- MgZnSi (F-43m): HSE Poisson's ratio (Voigt–Reuss–Hill average) 0.288, vL (polycrystal) 5.606 km/s, isotropic aggregate VS 3.058 km/s, Debye characteristic temperature from elastic data 387.8 K
- cubic Ti3Mo5 (Im-3m): GGA-PBEsol Poisson's ratio (Voigt–Reuss–Hill average) 0.437, vL (polycrystal) 5.388 km/s, isotropic aggregate VS 1.805 km/s, Debye characteristic temperature from elastic data 246.6 K
- VCoGe (F-43m): LDA Poisson's ratio (Voigt–Reuss–Hill average) 0.296, vL (polycrystal) 6.668 km/s, isotropic aggregate VS 3.587 km/s, Debye characteristic temperature from elastic data 505.1 K
- HfRu3B (Pm-3m): GGA-PBEsol Poisson's ratio (Voigt–Reuss–Hill average) 0.252, vL (polycrystal) 6.243 km/s, isotropic aggregate VS 3.595 km/s, Debye characteristic temperature from elastic data 499.1 K
- cubic barium hexafluoropalladate (BaPdF6) (Fm-3m): GGA-PBEsol Poisson's ratio (Voigt–Reuss–Hill average) 0.350
- cubic Cs2AuCl (Fm-3m): HSEsol Poisson's ratio (Voigt–Reuss–Hill average) 0.252, vL (polycrystal) 2.177 km/s, isotropic aggregate VS 1.254 km/s, Debye characteristic temperature from elastic data 125.4 K
- calcium oxide (CaO): r²SCAN Poisson's ratio (Voigt–Reuss–Hill average) 0.216, vL (polycrystal) 8.226 km/s, isotropic aggregate VS 4.952 km/s, Debye characteristic temperature from elastic data 678.0 K; vs measured: Poisson's ratio 0.22 (polycrystal, 273 K), longitudinal speed of sound 8.118 km/s (rock salt, 298 K, Hill average of single-crystal constants, ultrasonic pulse), transverse speed of sound 4.92 km/s (rock salt, 298 K, Hill average of single-crystal constants, ultrasonic pulse), Debye temperature 674.4 K (rock salt, 298 K, from elastic constants, Hill average, pulse ultrasonics)
- MnGe4 (Im-3m): PET-OMat-S (machine-learned potential) Poisson's ratio (Voigt–Reuss–Hill average) 0.167, vL (polycrystal) 3.997 km/s, isotropic aggregate VS 2.528 km/s, Debye characteristic temperature from elastic data 313.6 K
- tetragonal ZrHfGe2Sb2 (P4mm): GGA-PBEsol Poisson's ratio (Voigt–Reuss–Hill average) 0.197, vL (polycrystal) 4.991 km/s, isotropic aggregate VS 3.066 km/s, Debye characteristic temperature from elastic data 368.8 K
- orthorhombic AgCu (Pmma): GGA-PBEsol Poisson's ratio (Voigt–Reuss–Hill average) 0.412, vL (polycrystal) 4.119 km/s, isotropic aggregate VS 1.590 km/s, Debye characteristic temperature from elastic data 222.4 K
- cubic TaIrSi (F-43m): BLYP Poisson's ratio (Voigt–Reuss–Hill average) 0.324, vL (polycrystal) 5.003 km/s, isotropic aggregate VS 2.554 km/s, Debye characteristic temperature from elastic data 323.7 K
- orthorhombic LaY2In (Pmm2): r²SCAN Poisson's ratio (Voigt–Reuss–Hill average) 0.283, vL (polycrystal) 3.531 km/s, isotropic aggregate VS 1.942 km/s, Debye characteristic temperature from elastic data 205.1 K
- BaTiF6 (Fm-3m): GGA-PBEsol Poisson's ratio (Voigt–Reuss–Hill average) 0.345
- cubic Rb2Pt (Fm-3m): GGA-PBEsol Poisson's ratio (Voigt–Reuss–Hill average) 0.307, vL (polycrystal) 2.171 km/s, isotropic aggregate VS 1.145 km/s, Debye characteristic temperature from elastic data 112.9 K
- orthorhombic ScInCdSe3 (Cmcm): r²SCAN Poisson's ratio (Voigt–Reuss–Hill average) 0.254, vL (polycrystal) 2.805 km/s, isotropic aggregate VS 1.611 km/s, Debye characteristic temperature from elastic data 178.8 K
- orthorhombic Pd3Cu (Pmm2): GGA-PBEsol Poisson's ratio (Voigt–Reuss–Hill average) 0.372, vL (polycrystal) 4.820 km/s, isotropic aggregate VS 2.172 km/s, Debye characteristic temperature from elastic data 303.3 K
- NaYRuH6 (F-43m): GGA-PBEsol Poisson's ratio (Voigt–Reuss–Hill average) 0.225, vL (polycrystal) 5.565 km/s, isotropic aggregate VS 3.315 km/s, Debye characteristic temperature from elastic data 520.2 K
- cubic NaSrP (F-43m): GGA-PBEsol Poisson's ratio (Voigt–Reuss–Hill average) 0.266, vL (polycrystal) 4.686 km/s, isotropic aggregate VS 2.645 km/s, Debye characteristic temperature from elastic data 287.3 K
- NaCaP (F-43m): LDA Poisson's ratio (Voigt–Reuss–Hill average) 0.252, vL (polycrystal) 5.994 km/s, isotropic aggregate VS 3.451 km/s, Debye characteristic temperature from elastic data 393.6 K
- cubic Na3SeO4F (P-43m): GGA-PBEsol Poisson's ratio (Voigt–Reuss–Hill average) 0.374, vL (polycrystal) 4.466 km/s, isotropic aggregate VS 2.006 km/s, Debye characteristic temperature from elastic data 278.9 K
- cubic FrCsAgAlCl6 (F-43m): GGA-PBEsol Poisson's ratio (Voigt–Reuss–Hill average) 0.343, vL (polycrystal) 3.303 km/s, isotropic aggregate VS 1.615 km/s, Debye characteristic temperature from elastic data 182.4 K
- cubic Y6InSnC2 (Fm-3m): HSE Poisson's ratio (Voigt–Reuss–Hill average) 0.173, vL (polycrystal) 5.698 km/s, isotropic aggregate VS 3.584 km/s, Debye characteristic temperature from elastic data 410.6 K
- Ba3MgO (Pm-3m): GGA-PBEsol Poisson's ratio (Voigt–Reuss–Hill average) 0.310, vL (polycrystal) 3.217 km/s, isotropic aggregate VS 1.689 km/s, Debye characteristic temperature from elastic data 175.0 K
- zinc blende gallium nitride: GGA-PBEsol Poisson's ratio (Voigt–Reuss–Hill average) 0.262, vL (polycrystal) 7.343 km/s, isotropic aggregate VS 4.170 km/s, Debye characteristic temperature from elastic data 613.9 K; vs measured: GaN (P63mc): Poisson's ratio 0.183 (298 K), transverse speed of sound 4.444 km/s (single crystal, average of measured single-crystal elastic constants); GaN (wurtzite, P63mc): longitudinal speed of sound 8 km/s, Debye temperature 600 K
- cubic CsRbKSb (F-43m): r²SCAN Poisson's ratio (Voigt–Reuss–Hill average) 0.247, vL (polycrystal) 2.598 km/s, isotropic aggregate VS 1.506 km/s, Debye characteristic temperature from elastic data 142.6 K
- cubic Ba4Zr3PbO12 (Im-3m): GGA-PBEsol Poisson's ratio (Voigt–Reuss–Hill average) 0.257, vL (polycrystal) 6.290 km/s, isotropic aggregate VS 3.597 km/s, Debye characteristic temperature from elastic data 484.4 K
- cubic Cr6AlGe (Pm-3): HSE Poisson's ratio (Voigt–Reuss–Hill average) 0.266, vL (polycrystal) 7.761 km/s, isotropic aggregate VS 4.383 km/s, Debye characteristic temperature from elastic data 642.5 K
- cubic CsRbS (F-43m): GGA-PBEsol Poisson's ratio (Voigt–Reuss–Hill average) 0.325, vL (polycrystal) 2.720 km/s, isotropic aggregate VS 1.386 km/s, Debye characteristic temperature from elastic data 134.5 K
- cubic SrCa3Rh (Pm-3m): BEEF-vdW Poisson's ratio (Voigt–Reuss–Hill average) 0.253, vL (polycrystal) 4.006 km/s, isotropic aggregate VS 2.303 km/s, Debye characteristic temperature from elastic data 228.2 K
- orthorhombic MnFeCoSn (Pmmm): GGA-PBEsol Poisson's ratio (Voigt–Reuss–Hill average) 0.318, vL (polycrystal) 5.315 km/s, isotropic aggregate VS 2.747 km/s, Debye characteristic temperature from elastic data 387.9 K
- Pb4GeSn3 (P-43m): BLYP Poisson's ratio (Voigt–Reuss–Hill average) 0.310, vL (polycrystal) 2.558 km/s, isotropic aggregate VS 1.343 km/s, Debye characteristic temperature from elastic data 128.6 K
- Nb6MoPt (Pm-3): GGA-PBEsol Poisson's ratio (Voigt–Reuss–Hill average) 0.332, vL (polycrystal) 5.593 km/s, isotropic aggregate VS 2.808 km/s, Debye characteristic temperature from elastic data 364.2 K